Computed values

| Compound | Symmetry | System | Functional | Calculated minimum direct band gap [eV] | measured |
|---|---|---|---|---|---|
| hexagonal titanium dioxide | P6$_{3}$/mmc | external pressure of 8 GPa | LAK | 4.237 | TiO2 (anatase, I41/amd) at ambient pressure: smallest direct gap 3.98 eV (experiment quoted from earlier work) |